Computed values

crystal & space group & theory & result & expt. \\
\hline
Au5Pd6Ge & Immm, No. 71 & the RPA on formation and cohesion (on r2SCAN's orbitals) & RPA atomization energy per atom 3.70 eV atom⁻¹; formation energy from exact exchange plus RPA correlation (EXX+RPA) -0.22 eV atom⁻¹ & - \\
fluorite-type radium difluoride & - & r2SCAN+U & atomic volume 21.8 Å³/atom & volume = 21.65 Å³/atom (diffraction) \\
ordered Cd0.8Zn0.2S & R3m, No. 160 & HSE06 & calculated minimum direct band gap 2.23 eV; calculated band gap with SOC 2.20 eV & - \\
SnLa2Te & C2/c, No. 15 & HSE06 & calculated bandgap energy 0.00 eV & - \\